Simulation summary

* ordered Sn0.5Si0.125Ge0.375 (space group P3m1): DFT-HSE06 (remark: doubtful) computed band gap 0.22 eV
* AgCuGa2Se2Te2 (space group C2), I_Te center, on 1 of 10 sublattice sites: DFT-HSE06 computed widest gap near the Fermi level 1.019 eV, computed gap between filled and empty levels 0.000 eV
* ordered Hg0.5Zn0.5Se (space group I-42d), In_Zn center, on 1 of 8 sublattice sites: DFT-HSE06 (remark: doubtful: it includes the strain energy of another functional's geometry) substitution energy 1.14 eV
* TiNbCN(110) surface (space group I4_1md), 9.2 Å slab: DFT-HSE06 density of states within about 0.2 eV of the Fermi level 0.214 states/eV per atom
* IrNiSi (space group F-43m): BLYP (remark: doubtful: it includes the strain energy of another functional's geometry) formation energy -0.45 eV/atom
* VNiGa (space group P63/mmc), (11-20) surface, 8.2 Å film: r2SCAN+SOC work function 4.97 eV
* RhAuIn4 (space group P4/mmm), (101) surface, 7.4 Å film: BEEF-vdW (remark: doubtful) density of states within about 0.2 eV of the Fermi level 0.529 states/eV per atom
* Si2CN4 (space group Pc), Ge_N center (3-fold site), on 1 of 16 sublattice sites: AM05 net spin moment of the cell 1 μB, largest spin moment on one atom 0.354 μB
* strontium tin oxide (SrSnO3) (space group R-3c), Ag_Sr center, 12.5% Ag substitution: DD-PBE0 computed widest gap near the Fermi level 3.145 eV, computed gap between filled and empty levels 0.000 eV, net spin moment of the cell 1 μB, largest spin moment on one atom 0.218 μB; vs lab value: undoped SrSnO3 (Pnma): band gap = 3.9 eV (powder, 295 K, UV-Vis-NIR reflectance)
* ordered YTe0.5Se0.5 (space group P6_3/mmc), Y_i^{0} center, 32-atom host supercell, chemical potentials taken from the elemental phases: DFT (LDA) (remark: doubtful: it includes the strain energy of another functional's geometry) formation energy 3.08 eV
* CuInO3 (space group R3m), F_O center (site 3 of 3), on 1 of 21 sublattice sites: SevenNet-l3i5 (machine-learned potential) substitution energy -1.68 eV
* ordered Mn5Ge1.5Si1.5 (space group P-62m), V_Mn^{0} center (next to 3 Ge, 2 Mn and 3 Si), cell size N_atoms = 32: DFT-HSE06 density of states within about 0.4 eV of the Fermi level 0.308 states/eV per atom, spin polarisation near the Fermi level -32.20 %, net spin moment of the cell 62.77 μB, largest spin moment on one atom 3.754 μB